Calculated properties

We ran PBE+D3(BJ) on a neutral niobium-on-hafnium antisite (NbHf) in NbZrHfS6 (P3m1, no. 156) (36-atom cell) and found that its electronic DOS in a window of about ±0.4 eV centered on the Fermi energy is 0.345 states/eV per atom.
We ran PBEsol on the (001) face of Al3Ru2 (I4/mmm, no. 139) (21.4 Å film) (remark: doubtful) and found that its electronic DOS in a window of about ±0.2 eV centered on the Fermi energy is 0.231 states/eV per atom.
When the (100) surface of TiGeSb (P4/nmm) (7.4 Å film) is calculated with PBEsol, the electronic DOS in a window of about ±0.2 eV centered on the Fermi energy is 0.753 states/eV per atom.
We ran r2SCAN on the neutral copper interstitial (Cu_i) in Al3BN4 (Cmc21, no. 36) (32-atom cell) and found that its maximum host-atom displacement is 0.829 Å.
When RuTiCa2Ba2O8 (Amm2, no. 38) is calculated with PBE, the electronic DOS in a window of about ±0.4 eV centered on the Fermi energy is 0.235 states/eV per atom, the spin polarization ratio near the Fermi energy is -81.37 % and the maximum local spin moment is 1.009 μB.
We ran PBEsol on Nb4C3N (Pm-3m, no. 221) and found that its electronic DOS in a window of about ±0.4 eV centered on the Fermi energy is 0.389 states/eV per atom and its highest Γ-point phonon frequency of the simulation cell is 601.0 cm⁻¹.
When the neutral nitrogen interstitial (N_i) in AgTi2 (I4/mmm, no. 139) (under +2% of biaxial strain in the (001) plane, 27-atom cell, Ti-rich) is calculated with PBEsol, the E_f is -2.74 eV.
When a neutral In vacancy (next to 1 As and 3 Sb) in In2AsSb (P3m1) (36-atom cell, from the pure elements) is calculated with SevenNet-0 (machine-learned potential), the E_f is 1.14 eV.
When a two-dimensional structure of ordered ZrTe1.5Se0.5 is calculated with PET-MAD-S 1.6 (machine-learned potential) (remark: doubtful: the cell and its end members may not have kept one structure), the E_mix (reference: ZrTe2 and ZrSe2 sheets of the same type) is 4.914 meV/atom.
We ran LDA on a zinc atom occupying a gallium lattice site (ZnGa) (site 2 of 3) in ordered In0.25Ga0.75Se (P3m1, no. 156) (1 in 12) (remark: doubtful) and found that its total spin magnetic moment of the cell is 0.000 μB and its maximum local spin moment is 0.000 μB.
We ran HSE06@PBE on the (010) face of PtK2S2 (Immm, no. 71) (6.9 Å film) and found that its CBM depth below vacuum is 2.22 eV.
When PdPtGeSi (Pmn21, no. 31) is calculated with PBEsol, the ΔEf is -0.61 eV per atom.
We ran PBEsol on Ga2AlIn3N6 (P31m, no. 157) and found that its V/N is 13.2 Å³ per atom.
When the neutral tantalum vacancy (VTa) (site 1 of 2) in Ti2Ta3C5 (C2/m, no. 12) (30-atom cell, from the pure elements) is calculated with LAK (remark: doubtful: it includes the strain energy of another functional's geometry), the E_f is 5.10 eV.
We ran RPBE on InGa2AlO6 (Cm) (remark: doubtful: it includes the strain energy of another functional's geometry) and found that its ΔEf is -1.80 eV per atom.
When the neutral tin vacancy (VSn) (site 2 of 3) in ZnSn3O4 (P-1, no. 2) (32-atom cell) is calculated with HSE06, the computed widest band gap in the vicinity of the Fermi level is 1.550 eV and the computed ε(lowest unoccupied) − ε(highest occupied) is 0.069 eV.
We ran revTPSS on the (010) face of alpha-HGaO2 (Pnma, no. 62) (7.4 Å film) and found that its CBM depth below vacuum is 3.87 eV.
When N substituting for O (site 3 of 3) in Ge3SiO8 (Cmmm) (1 in 16) is calculated with MACE-MPA-0 (machine-learned potential), the substitution energy is 4.55 eV.
When a gallium atom occupying a silicon lattice site (GaSi) (next to 6 Mn and 3 Nb) in MnNbSi (P-62m, no. 189) (16.7% Ga) is calculated with PW91, the electronic DOS in a window of about ±0.4 eV centered on the Fermi energy is 0.759 states/eV per atom, the spin polarization ratio near the Fermi energy is 20.68 %, the total spin magnetic moment of the cell is 2.934 μB and the maximum local spin moment is 0.577 μB.
We ran Stillinger-Weber (force field) on a two-dimensional structure of Mo3Se2STe3 (remark: doubtful: the cell and its end members may not have kept one structure) and found that its E_mix (reference: MoSeTe and MoSTe sheets of the same type) is 0.029 meV/atom.
In experiments on NbS2 (P-3m1), a = 3.42, c = 5.938 Å (film, 293 K, synchrotron powder XRD). In experiments on NbS2 (rhombohedral, R3m), the density is 4.4 g/cm³ (298 K). When NbS2 (P-3m1) is calculated with PBE+D3(BJ), the cell length a is 3.317 Å, the cell parameter along the c axis is 5.723 Å, the volumetric mass density is 4.783 g/cm³, the average nearest-neighbor distance ⟨dNN⟩ is 2.467 Å and the average layer-to-layer distance is 5.723 Å.
In experiments on Fe2B (I4/mcm), the work function is 3.3 eV. When the (101) face of Fe2B (I4/mcm, no. 140) (8.0 Å film) is calculated with PBEsol, the electron work function is 4.40 eV.
We ran PBEsol on the (10-10) face of ZrCsBr3 (P63/mmc, no. 194) (20.7 Å film) and found that its electronic DOS in a window of about ±0.2 eV centered on the Fermi energy is 0.504 states/eV per atom.
When the (10-10) face of 2H-SiC (P63mc, no. 186) (10.7 Å film, hydrogen-capped) is calculated with LDA, the CBM depth below vacuum is 2.46 eV.